DFT results

formula, space group, case, theory, remark, EA [eV], experimental value
Sb6SeTe8, -, "V_Te× defect (site 2 of 4) in a sheet, 30-site supercell", DFT (PBEsol), doubtful, 4.31, -
Sb2OS2 (antimony oxysulfide), Cmc21, "(110) face, film thickness 3.7 Å", DFT (PBEsol), -, 4.14, -
ZrSe2 (zirconium diselenide), P63mc, "2D form, 1 monolayer", HSE12, -, 4.92, "ZrSe2 (P-3m1): electron affinity = 5.02 eV ((001) face, photoemission threshold minus known band gap)"
CdClI, -, "F_Cl defect in a sheet, substitution level 1/12", DFT-LDA, doubtful, 3.40, -